Simulation summary

NaBrO3 (P213, No. 198) / optB88-vdW / P-wave velocity: 4.21 km/s / transverse sound velocity: 2.41 km/s / Θ_D: 324 K [expt.: longitudinal speed of sound = 3.954 km/s (cubic, single crystal, 298 K, Hill average of single-crystal constants, adiabatic, ultrasonic pulse), transverse speed of sound = 2.235 km/s (cubic, single crystal, 298 K, Hill average of single-crystal constants, adiabatic, ultrasonic pulse), Debye temperature = 247 K]
alpha-Ti3SiC2 / optB88-vdW / P-wave velocity: 9.05 km/s / transverse sound velocity: 5.54 km/s / Θ_D: 793 K [expt.: longitudinal speed of sound = 9.19 km/s (at room temperature, by resonant ultrasound spectroscopy, on a polycrystal), transverse speed of sound = 5.67 km/s (polycrystal, resonant ultrasound spectroscopy), Debye temperature = 608 K (312 MAX phase, diffraction)]
CeB6 (Pm-3m, No. 221) / LDA / P-wave velocity: 8.39 km/s / transverse sound velocity: 5.02 km/s / Θ_D: 750 K [expt.: Debye temperature = 381 K (298 K, from elastic constants, derived from measured elastic constants)]
marokite (CaMn2O4) / revPBE+D3 / P-wave velocity: 6.55 km/s / transverse sound velocity: 3.84 km/s / Θ_D: 567 K